DFT results

MgGeO₃ [P2₁/m, no. 11], at p = 1 GPa by HSE06+D3 → theoretical band gap Eg 5.21 eV [lab value: MgGeO3 (Pbca) at ambient pressure: optical gap 5.68 eV (polycrystal, 295 K, diffuse reflectance)]
B₃N₂As [R32, no. 155] by HISS → theoretical band gap Eg 2.33 eV
vacancy-ordered double perovskite SnCs₂I₆ by HSE06 → theoretical band gap Eg 0.96 eV
Ti6Al2O [Fm-3m], on the lattice of Ti6In2O by PBEsol0 (remark: doubtful) → theoretical band gap Eg 1.02 eV
L10 PtNi, biaxial ε∥ = -1.2%, (100) plane by PBEsol → theoretical band gap Eg 0.00 eV [lab value: unstrained Pt0.5Ni0.5 (alloy, disordered fcc, Fm-3m): band gap 0 eV (a metal, no gap)]
Sn₄Ti₆Zr [R-3m, no. 166] by HSE06 → theoretical band gap Eg 0.00 eV
NbTiSe₂Te₂ [P3m1, no. 156], lattice fixed to that of HfNbSe₂Te₂ by HISS → theoretical band gap Eg 0.00 eV
Ca₂Ge [Fm-3m, no. 225] by WC → theoretical band gap Eg 0.55 eV
WMoSb₃ [Cm, no. 8] by SCAN → theoretical band gap Eg 0.00 eV
Fe₂ThSi₂ [I4/mmm, no. 139], under uniaxial strain of -1.2% in the [100] direction by optB86b-vdW → theoretical band gap Eg 0.00 eV
SbS₂ [C2/m, no. 12] by HSE06+D3 → theoretical band gap Eg 1.47 eV
CoIr₂Y₂ [Immm, no. 71] by WC → theoretical band gap Eg 0.00 eV
Sn₃Pd₁₂Cr [P4/mmm, no. 123] by PBEsol → theoretical band gap Eg 0.00 eV
Zr2RuGe2 [P4/mbm], -1% uniaxial strain along [110] by r2SCAN+SOC → theoretical band gap Eg 0.00 eV
CdHgZn2Te4 [Cm], -0.5% biaxial strain in the (001) plane by r2SCAN → theoretical band gap Eg 0.82 eV
FeCo7 [P-6m2] by AM05 → theoretical band gap Eg 0.00 eV
CrCs₃O₈ [I-42m, no. 121] by HSE06 → theoretical band gap Eg 3.80 eV
CrLaB₄ [Cmmm, no. 65] by revTPSS → theoretical band gap Eg 0.00 eV
Co2BiAsS2 [P21], on the lattice of Ir2BiAsS2 by HSE06 → theoretical band gap Eg 1.07 eV
LaAg2SbO2Se2 [P4mm] by HSE06 → theoretical band gap Eg 0.60 eV
C₁₀H₁₀O₂S₂ [C2/c, no. 15], biaxial ε∥ = +0.75%, (010) plane by HSE06+D3 → theoretical band gap Eg 4.70 eV
Mg₂KF₅ [Immm, no. 71] by HSE06 → theoretical band gap Eg 8.86 eV
Sn₂Zn₂SrBa [P-3m1, no. 164], biaxial ε∥ = -1.6%, (0001) plane by PBEsol → theoretical band gap Eg 0.00 eV
C₁₈H₁₆Cl₂N₄O₂S₂ [P-1, no. 2] by LDA → theoretical band gap Eg 2.29 eV
Li₇Pt [Fm-3m, no. 225] by rMS-RPBEl → theoretical band gap Eg 0.00 eV
Hf₄CN₃ [C2/c, no. 15] by LAK → theoretical band gap Eg 0.00 eV
MoW₅ [C2/m, no. 12] by r2SCAN → theoretical band gap Eg 0.00 eV
Al₅Co₄Mo [P4/mmm, no. 123] by HISS → theoretical band gap Eg 0.00 eV
Ga₂Si₄O₁₁ [P-1, no. 2] by vdW-DF2 → theoretical band gap Eg 4.05 eV
C15 Fe₂Zr [Fd-3m, no. 227] by HISS → theoretical band gap Eg 0.00 eV
Cu₃Ni₅ [R-3m, no. 166] by PBEsol+DMFT → theoretical band gap Eg 0.00 eV
MnNaO₂ [P2/c, no. 13], under uniaxial strain of -0.75% in the [001] direction by HSE06 → theoretical band gap Eg 3.42 eV